Computed values

Compound; Symmetry; Case; observed; Functional; V/N [A^3/atom]
tetragonal intermetallic IrCuIn2; P4/mmm, no. 123; -; -; DFT-r2SCAN; 16.8
hcp Mg; P6_3/mmc, no. 194; -; volume = 23.79 Å³/atom (diffraction); DFT-PBEsol; 22.5
trigonal B3As2N; P3m1, no. 156; -; -; DFT-PBEsol; 11.1
cubic niobium ruthenium silicide (NbRuSi); F-43m, no. 216; -; -; DFT-r2SCAN; 17.0
CaF2-type CoSi2; -; +2% [110] uniaxial strain; unstrained CoSi2 (Fm-3m): volume = 12.87 Å³/atom (diffraction); PET-MAD-S 1.6 (machine-learned potential); 12.6
fcc Al; -; at 15 GPa; Al (Fm-3m) at ambient pressure: volume = 16.41 Å³/atom (diffraction); DFT-PBEsol; 14.1
tetragonal Ge3Sn; P-4m2, no. 115; -; -; PET-OMAD-S (machine-learned potential); 25.6
cubic intermetallic LiGa; Fd-3m, no. 227; -; volume = 14.67 Å³/atom (diffraction); PBE+D3(BJ); 14.3
zinc-blende ZnSe; -; +2% [111] uniaxial strain; unstrained ZnSe (F-43m): volume = 22.55 Å³/atom (diffraction); DFT-r2SCAN; 22.9
Heusler LiNi2Ge; -; -; -; DFT-r2SCAN; 11.1
antifluorite Rb2Se; -; -; volume = 42.97 Å³/atom (diffraction); PET-OMAD-S (machine-learned potential); 41.9
rock-salt TiC; Fm-3m, no. 225; -; volume = 10.13 Å³/atom (diffraction); DFT-PBE; 10.1
trigonal lead cadmium telluride (Pb2CdTe3); P-3m1, no. 164; -; -; PET-OMat-S (machine-learned potential); 33.2
trigonal intermetallic PdCuSn2; P-3m1, no. 164; -; -; DFT-PBE; 20.0
rhombohedral perovskite LaAlO3; -; +1% (0001) biaxial strain; unstrained LaAlO3 (R-3c): volume = 10.85 Å³/atom (diffraction); PBE+D3(BJ); 11.1
B3 AlAs; -; +2% (111) biaxial strain; unstrained AlAs (F-43m): volume = 22.67 Å³/atom (diffraction); PET-MAD-S 1.6+D3(BJ) (machine-learned potential); 23.3
B2 WMo; -; -; -; DFT-PBEsol; 15.5
zinc-blende GaSb; -; at 2 GPa; -; DFT-PBEsol; 27.5
fcc La; -; -; volume = 37.03 Å³/atom (diffraction); PET-OMAD-S (machine-learned potential); 33.8
AlB2-type ZrB2; -; -; volume = 10.18 Å³/atom (diffraction); DFT-PBE; 10.2
CuAu-ordered InGaP2; -; -; -; DFT-PBEsol; 22.6
CsBi; P4/mmm; -; -; PET-OMAD-S (machine-learned potential); 38.0
trigonal intermetallic Ir2CuAl; P3m1, no. 156; -; -; DFT-r2SCAN; 13.6
trigonal SrGaGeH; P3m1, no. 156; +1.5% (0001) biaxial strain; -; PET-OMAD-S+D3(BJ) (machine-learned potential); 17.9
CaCu5-type YCu5; -; -; volume = 14.76 Å³/atom (diffraction); DFT-r2SCAN; 14.5
TiSi3Ru4; Im-3m; -; -; DFT-PBEsol; 12.6
rhombohedral scandium indium nitride (ScInN2); R-3m, no. 166; -; -; DFT-PBE; 12.3
Ge2SiC; P-4m2; -1% uniaxial strain along [001]; -; GFN1-xTB (tight binding); 17.9
tetragonal sodium zinc antimonide (NaZnSb); P4/nmm, no. 129; -; volume = 24.61 Å³/atom (diffraction); SevenNet-0 (machine-learned potential); 25.6
tetragonal titanium tungsten germanide (TiWGe4); P4/mmm, no. 123; -; -; MACE-MPA-0 (machine-learned potential); 15.7
trigonal intermetallic Ca3Tl2Cd; P-3m1, no. 164; -; -; DFT (LDA); 26.1
fcc Pd; -; -; volume = 14.71 Å³/atom (diffraction); GFN1-xTB (tight binding); 15.8